Computed values

Calculations on monoclinic SnSi₅C₃Ge₃ in Pm with rev-vdW-DF2 yield an electronic density of states near the Fermi level (within about 0.4 eV) of 0.095 states/eV per atom.
Calculations on the (10-10) surface of ZrS in P63/mmc (11.6 Å film) with r2SCAN+SOC yield an electronic density of states near the Fermi level (within about 0.2 eV) of 0.471 states/eV per atom.
With PBEsol, we obtain for the (112̄0) surface plane of trigonal magnesium zinc oxide MgZnO₂ in P3m1 (6.5 Å film) a calculated E_g of 2.23 eV. When MgZnO2 (alloy, P63mc) is measured, the band gap is 4.5 eV (film).
Calculations on L11 CoPt in R3̄m with EAM (force field) yield an atomic volume of 12.9 A^3/atom. Measurements on CoPt (P4/mmm) find a volume of 13.34 Å³/atom (diffraction).
With RPBE, we obtain for a two-dimensional crystal of InS (indium monosulfide) an EA of 4.26 eV.
Calculations on sulfur replacing carbon in trigonal Nb₄WCN₄ in P3m1 (1 in 4) with r2SCAN yield a ΔE_sub of -0.15 eV.
With SevenNet-0 (machine-learned potential), we obtain for AgAl3 in C2/m (remark: doubtful: it relaxed to a cell whose proportions differ from the given one's by over 8%) an atomic volume of 16.9 A^3/atom.
Calculations on the (0001) surface plane of corundum-type gallia (6.7 Å film) with PBEsol yield an ionisation energy of 7.25 eV.